First-principles data

Measurements on VN (Fm-3m) at ambient pressure find a volume of 8.82 Å³/atom (293 K, diffraction).
Q: What does revPBE give for vanadium nitride (space group Fm-3m, #225) (at 10 GPa)?
A: The V/N is 8.7 Å³ per atom.

Task: estimate the GGA-PBE result for CoSn3 (space group P4_2/mnm, #136).
Answer: V/N 22.8 Å³ per atom